Simulation summary

rhombohedral LuCo3 (R-3m) by vdW-DF-cx -> spin moment at the Lu site 0.15 μB, spin moment at the Co site 1.48 μB
hexagonal Lu (P63/mmc) by DFT-r2SCAN -> spin moment at the Lu site 0.32 μB
C15 LuFe2 (Fd-3m) by vdW-DF2 -> spin moment at the Lu site 0.27 μB, spin moment at the Fe site 1.87 μB [measured: ordered moment 1.69 μB (polycrystal, for Fe, 4.2 K, 57Fe spin-echo NMR)]